Simulation summary

## LuCoGa5 [P4/mmm]
LDA results
volume: 16 Å³ per atom

## Zr3Mo3Si2 [R32], -1% (0001) biaxial strain
PET-OMAD-S (machine-learned potential) results
energy relative to the unstrained cell: 3.044 meV/atom
mean in-plane stress, positive in tension: -2.980 GPa

## δ1-molybdenum mononitride
r2SCAN+D3(BJ) results
volume: 10 Å³ per atom
measured: MoN (P63mc): volume 10.01 Å³/atom (diffraction)

## In3GaSe4 [I422], +1.2% (110) biaxial strain
PBE results
calculated band gap: 0.3 eV

## LaY2NbO7 [Cmcm]
PBE results
calculated band gap: 3.0 eV

## Mn2OS [R-3m], no spin
LDA (VWN) results
density of states within about 0.4 eV of the Fermi level: 1.175 states/eV per atom

## PtSi2C2Sn [Imm2], uniaxially strained by +2% along [100], zero transverse strain
r2SCAN+SOC results
calculated band gap: 0.0 eV

## aluminum arsenide, uniaxially strained by -3% along [111], zero transverse strain
GFN1-xTB (tight binding) results
energy relative to the unstrained cell: 7.367 meV/atom
uniaxial stress, positive in tension: -3.703 GPa

## SiGe [P6_3/mmc]
MACE-MPA-0 (machine-learned potential) results
formation energy: 0.4 eV per atom

## GeSi7C8 [P3m1], -0.75% strain applied along the [0001] axis
GFN1-xTB (tight binding) results
volume: 11 Å³ per atom

## aluminum selenide [Cc]
vdW-DF-cx results
hole mass (harmonic mean over directions): 1.079 m_e

## Mn2Ni4ZnGe [C2/m], +2.4% uniaxial strain along [001], other dimensions held
MACE-MPA-0 (machine-learned potential) results
energy relative to the unstrained cell: 4.518 meV/atom
uniaxial stress, positive in tension: 4.883 GPa